Computed values

When FeAl2O4 (I41/amd) is calculated with PBE+U, the cell parameter a is 5.862 Å and the lattice parameter c is 8.162 Å.

When Sc3InN4 (R-3m) is calculated with DFT-PBEsol, the cell parameter a is 3.207 Å, the lattice parameter c is 31.10 Å, the density ρ is 5.499 g/cm3, the mean nearest-neighbor separation is 2.246 Å, the shortest bond length from In to its first coordination sphere is 2.305 Å and the longest center-to-vertex distance in the In coordination polyhedron is 2.305 Å.

When Ga4Al4N7As (#6) (at 3 GPa) is calculated with DFT-PBE, the cell parameter a is 5.652 Å, the lattice parameter b is 3.223 Å, the lattice parameter c is 10.90 Å, the density ρ is 4.750 g/cm3, the mean nearest-neighbor separation is 1.949 Å and the shortest bond length from As to its first coordination sphere is 2.257 Å.

We ran DFT-PBE on ordered Hf0.25Zr0.75O2 (#47) and found that its cell parameter a is 3.606 Å, its lattice parameter b is 5.100 Å, its lattice parameter c is 7.213 Å, its density ρ is 7.261 g/cm3 and its mean nearest-neighbor separation is 2.207 Å.

When TiMoSeTe3 (#156) (-3% [11-20] uniaxial strain) is calculated with rev-vdW-DF2, the cell parameter a is 3.558 Å, the lattice parameter c is 13.87 Å, the density ρ is 6.771 g/cm3, the mean nearest-neighbor separation is 2.681 Å, the shortest bond length from Se to its first coordination sphere is 2.564 Å and the longest center-to-vertex distance in the Se coordination polyhedron is 2.597 Å.

When ordered In0.5GaAl0.5Se3 (#146) (-3% [0001] uniaxial strain) is calculated with DFT-PBEsol, the cell parameter a is 6.625 Å, the lattice parameter c is 17.15 Å, the density ρ is 5.770 g/cm3, the mean nearest-neighbor separation is 2.543 Å, the shortest bond length from Ga to its first coordination sphere is 2.539 Å and the longest center-to-vertex distance in the Ga coordination polyhedron is 2.661 Å.

We ran DFT-PBEsol on alpha-Al2O3 (R-3c) (at 10 GPa) and found that its cell parameter a is 4.717 Å, its lattice parameter c is 12.84 Å, its density ρ is 4.107 g/cm3, its mean nearest-neighbor separation is 1.838 Å, its shortest bond length from O to its first coordination sphere is 1.838 Å and its longest center-to-vertex distance in the O coordination polyhedron is 1.950 Å. In the lab, Al2O3 (sapphire, R-3c) at ambient pressure shows a density of 3.98 g/cm³ (293 K). In the lab, Al2O3 (α, R-3c) at ambient pressure shows a = 4.758, c = 12.991 Å.

We ran PBE+D3(BJ) on ordered GaSe0.75S0.25 (#160) (under biaxial strain of -1.6% in the (0001) plane) and found that its cell parameter a is 3.669 Å, its lattice parameter c is 47.54 Å, its density ρ is 4.925 g/cm3, its mean nearest-neighbor separation is 2.424 Å, its shortest bond length from Se to its first coordination sphere is 2.447 Å and its longest center-to-vertex distance in the Se coordination polyhedron is 2.448 Å.

We ran DFT-PBE on Nd2Ni3Ge2 (#51) and found that its cell parameter a is 9.313 Å, its lattice parameter b is 4.041 Å and its lattice parameter c is 6.872 Å.

When Sn6SSe2Te3 (#12) (under biaxial strain of +1% in the (001) plane) is calculated with DFT-PBEsol, the cell parameter a is 7.538 Å, the lattice parameter b is 13.06 Å, the lattice parameter c is 7.353 Å, the density ρ is 6.276 g/cm3, the mean nearest-neighbor separation is 2.983 Å and the shortest bond length from Se to its first coordination sphere is 2.987 Å.

We ran DFT (LDA) on CrN (#139) and found that its cell parameter a is 2.844 Å, its lattice parameter c is 4.010 Å, its density ρ is 6.759 g/cm3, its mean nearest-neighbor separation is 2.005 Å, its shortest bond length from N to its first coordination sphere is 2.005 Å and its longest center-to-vertex distance in the N coordination polyhedron is 2.011 Å. In experiments on CrN (fcc, Fm-3m), the density is 6.12 g/cm³.

We ran PBE+U on LuTeVO6 (#163) and found that its cell parameter a is 5.285 Å and its lattice parameter c is 9.365 Å.

When kesterite-type Cu2ZnSnSe4 is calculated with DFT-PBEsol, the cell parameter a is 5.664 Å, the lattice parameter c is 11.33 Å, the density ρ is 5.730 g/cm3, the mean nearest-neighbor separation is 2.421 Å, the shortest bond length from Sn to its first coordination sphere is 2.591 Å and the longest center-to-vertex distance in the Sn coordination polyhedron is 2.591 Å. In experiments on it, a = 5.688, c = 11.338 Å (XRD) and the density is 5.671 g/cm³ (tetragonal, single crystal, grown by Bridgman method, X-ray density).

We ran DFT-PBE on ordered Mg0.5Zn0.5O (#156) (+1.6% [0001] uniaxial strain) and found that its cell parameter a is 3.284 Å, its lattice parameter c is 5.291 Å, its density ρ is 4.088 g/cm3, its mean nearest-neighbor separation is 1.999 Å, its shortest bond length from Mg to its first coordination sphere is 1.986 Å and its longest center-to-vertex distance in the Mg coordination polyhedron is 2.010 Å.

We ran DFT-PBE on an atomically thin sheet of ordered BiSbSe1.5Te0.5S and found that its cell parameter a is 4.111 Å, its lattice parameter b is 7.125 Å, its mean nearest-neighbor separation is 2.827 Å and its height difference Δz between the highest and lowest atoms is 7.248 Å.

When ordered Cs0.5Li0.5PbCl3 (#123) is calculated with DFT-PBE, the cell parameter a is 5.689 Å, the lattice parameter c is 11.41 Å, the density ρ is 3.448 g/cm3, the mean nearest-neighbor separation is 3.057 Å, the shortest bond length from Pb to its first coordination sphere is 2.789 Å and the longest center-to-vertex distance in the Pb coordination polyhedron is 2.916 Å.

When GeSb2Se4 (#119) (at 1.5 GPa) is calculated with DFT-PBE, the cell parameter a is 5.684 Å, the lattice parameter c is 11.21 Å, the density ρ is 5.798 g/cm3, the mean nearest-neighbor separation is 2.809 Å, the shortest bond length from Se to its first coordination sphere is 2.767 Å and the longest center-to-vertex distance in the Se coordination polyhedron is 2.852 Å.

When Hf2NiCu (#38) (under biaxial strain of +0.5% in the (001) plane) is calculated with DFT-PBEsol, the cell parameter a is 4.086 Å, the lattice parameter b is 3.242 Å, the lattice parameter c is 9.762 Å, the density ρ is 12.31 g/cm3, the mean nearest-neighbor separation is 2.620 Å and the shortest bond length from Cu to its first coordination sphere is 2.554 Å.

We ran DFT-PBE on Ti5Nb2C3N4 (#160) (at 8 GPa) and found that its cell parameter a is 3.032 Å, its lattice parameter c is 52.31 Å, its density ρ is 6.188 g/cm3, its mean nearest-neighbor separation is 2.133 Å, its shortest bond length from N to its first coordination sphere is 2.092 Å and its longest center-to-vertex distance in the N coordination polyhedron is 2.217 Å.

We ran DFT-PBEsol on Nb3CN2 (P-3m1) and found that its cell parameter a is 3.113 Å, its lattice parameter c is 15.24 Å, its density ρ is 8.271 g/cm3 and its mean nearest-neighbor separation is 2.190 Å.

We ran DFT-PBE on Si2CGe (#8) (+3% [100] uniaxial strain) and found that its cell parameter a is 11.28 Å, its lattice parameter b is 3.109 Å, its lattice parameter c is 11.18 Å, its density ρ is 3.863 g/cm3, its mean nearest-neighbor separation is 2.085 Å and its shortest bond length from Si to its first coordination sphere is 1.902 Å.

We ran DFT-PBEsol on ordered Hf0.5Ti0.5O2 (#166) (at 5 GPa) and found that its cell parameter a is 3.471 Å, its lattice parameter c is 16.69 Å, its density ρ is 8.310 g/cm3, its mean nearest-neighbor separation is 2.075 Å, its shortest bond length from Hf to its first coordination sphere is 2.137 Å and its longest center-to-vertex distance in the Hf coordination polyhedron is 2.156 Å. As measured, Hf0.5Ti0.5O2 (Pbcn) at ambient pressure has a density of 7.21 g/cm³.

When YLuAl2O6 (#164) (under biaxial strain of +1.6% in the (0001) plane) is calculated with DFT-PBE, the cell parameter a is 3.485 Å, the lattice parameter c is 11.29 Å, the density ρ is 5.786 g/cm3, the mean nearest-neighbor separation is 1.941 Å, the shortest bond length from Lu to its first coordination sphere is 2.236 Å and the longest center-to-vertex distance in the Lu coordination polyhedron is 2.236 Å.

We ran PBE+D3(BJ) on ordered MoSe1.5Te0.5 (#44) (under biaxial strain of +1.5% in the (010) plane) and found that its cell parameter a is 3.383 Å, its lattice parameter b is 25.91 Å, its lattice parameter c is 5.848 Å, its density ρ is 7.210 g/cm3, its mean nearest-neighbor separation is 2.569 Å and its shortest bond length from Se to its first coordination sphere is 2.528 Å.

When Mn7PbO12 (Im-3) is calculated with PBE+U, the cell parameter a is 7.556 Å.

We ran DFT (r2SCAN) on CsLuTi2O6 (#38) (at 3 GPa) and found that its cell parameter a is 7.659 Å, its lattice parameter b is 5.632 Å, its lattice parameter c is 5.735 Å, its density ρ is 6.707 g/cm3, its mean nearest-neighbor separation is 2.006 Å and its shortest bond length from Cs to its first coordination sphere is 2.816 Å.

We ran DFT-PBE on ordered Ba0.5Sr0.5HfO3 (#139) and found that its cell parameter a is 5.913 Å, its lattice parameter c is 8.361 Å, its density ρ is 7.703 g/cm3 and its mean nearest-neighbor separation is 2.263 Å.

When GaAlBN3 (#164) is calculated with rVV10, the cell parameter a is 3.019 Å, the lattice parameter c is 21.16 Å, the density ρ is 2.974 g/cm3 and the mean nearest-neighbor separation is 1.743 Å.

When Hf2W2C3 (#166) is calculated with DFT-PBE, the cell parameter a is 3.166 Å, the lattice parameter c is 30.94 Å, the density ρ is 14.11 g/cm3, the mean nearest-neighbor separation is 2.197 Å, the shortest bond length from W to its first coordination sphere is 2.166 Å and the longest center-to-vertex distance in the W coordination polyhedron is 2.260 Å.

We ran DFT-PBE on tetragonal Tl2Ba2CuO6 and found that its cell parameter a is 3.909 Å, its lattice parameter c is 23.86 Å, its density ρ is 7.678 g/cm3 and its mean nearest-neighbor separation is 2.145 Å. In the lab, it shows a = 3.863 Å (Tl2201) and a density of 8.06 g/cm³.

When open-framework Si (Si24) is calculated with DFT-PBE, the cell parameter a is 3.852 Å, the lattice parameter b is 10.75 Å, the lattice parameter c is 12.74 Å, the density ρ is 2.122 g/cm3, the mean nearest-neighbor separation is 2.353 Å and the smallest separation between any silicon atom and another atom is 2.348 Å. Experimentally, it has a = 3.815, b = 10.684, c = 12.628 Å (single crystal, 100 K, single-crystal X-ray diffraction, on the paper's own axes) and a density of 2.163 g/cm³ (Si24).

We ran DFT (r2SCAN) on TiRuO3 (#161) (at 5 GPa) and found that its cell parameter a is 4.830 Å, its lattice parameter c is 14.94 Å, its density ρ is 6.498 g/cm3, its mean nearest-neighbor separation is 1.953 Å, its shortest bond length from Ti to its first coordination sphere is 1.933 Å and its longest center-to-vertex distance in the Ti coordination polyhedron is 2.093 Å.